Calculated properties

DFT (PBE) run on Ti₆CN₅ (C2/m) finished: average volume per atom = 9.7 Å³/atom
MACE-MPA-0 (machine-learned potential) run on NiFe (Pmma) finished: average volume per atom = 11.4 Å³/atom [observed: NiFe (P4/mmm): volume = 11.49 Å³/atom (diffraction)]
RPBE run on rock-salt ZnO (Fm3̄m) finished: average volume per atom = 10.4 Å³/atom [observed: ZnO (P63mc): volume = 11.80 Å³/atom (diffraction)]
DFT (PBEsol) run on Nb (Im-3m) finished: average volume per atom = 17.5 Å³/atom [observed: volume = 17.98 Å³/atom (diffraction)]
DFT (PBEsol) run on In₂AlGaO₆ (R3) finished: average volume per atom = 10.6 Å³/atom
PET-OMat-S (machine-learned potential) run on Al2NP (P3m1) finished: average volume per atom = 15.2 Å³/atom
PET-OMat-S (machine-learned potential) run on Ga₄Sb₃As (P4̄3m) finished: average volume per atom = 28.4 Å³/atom
DFT (PBEsol) run on BeSiAs₂ (R3m) finished: average volume per atom = 18.9 Å³/atom
PET-OMat-S (machine-learned potential) run on AgAl (P3̄m1) finished: average volume per atom = 17.1 Å³/atom [observed: AgAl (R-3m): volume = 17.18 Å³/atom (diffraction)]
MACE-MPA-0+D3(BJ) (machine-learned potential) run on RbAgHfTe₃ (P2₁/m) finished: average volume per atom = 30.6 Å³/atom [observed: volume = 31.51 Å³/atom (diffraction)]
r2SCAN meta-GGA run on Si₃Ge₃N₈ (Pm) finished: average volume per atom = 11.3 Å³/atom
DFT (PBEsol) run on Sn5SiC6 (P31m) finished: average volume per atom = 14.8 Å³/atom
DFT (PBEsol) run on HgZn₅Te₆ (Cm) finished: average volume per atom = 28.7 Å³/atom
DFT (PBEsol) run on Zn₃SSeTe (P3m1) finished: average volume per atom = 23.0 Å³/atom
DFT (PBEsol) run on Ga₂NAs (Pmn2₁) finished: average volume per atom = 16.2 Å³/atom
DFT (PBEsol) run on La₄Au₂CuAgAl₁₂ (I4mm) finished: average volume per atom = 20.2 Å³/atom
MACE-MPA-0 (machine-learned potential) run on Pt₂CoNiCu₄Al₈ (Fmm2) finished: average volume per atom = 13.2 Å³/atom
PBE+D3(BJ) run on TiBr₃Cl (C2) finished: average volume per atom = 28.1 Å³/atom
PET-OMat-S (machine-learned potential) run on MgNiTe₄ (P2₁/c) finished: average volume per atom = 25.9 Å³/atom
PET-OMAD-S (machine-learned potential) run on CaF2 (Fm-3m) finished: average volume per atom = 13.3 Å³/atom [observed: volume = 13.59 Å³/atom (298 K, diffraction)]
rigid-ion Morse (force field) run on SnSiO₄ (P2₁) (remark: doubtful: it relaxed to a cell whose proportions differ from the given one's by over 8%) finished: average volume per atom = 14.5 Å³/atom
MACE-MPA-0+D3(BJ) (machine-learned potential) run on α-NaS (P-62m) finished: average volume per atom = 22.0 Å³/atom [observed: NaS (R-3m): volume = 26.23 Å³/atom (diffraction)]
DFT (PBEsol) run on rock-salt ZrC (Fm3̄m) finished: average volume per atom = 12.7 Å³/atom [observed: volume = 12.98 Å³/atom (298 K, diffraction)]
PET-OMat-S (machine-learned potential) run on DyLuZn17 (R3m) finished: average volume per atom = 16.0 Å³/atom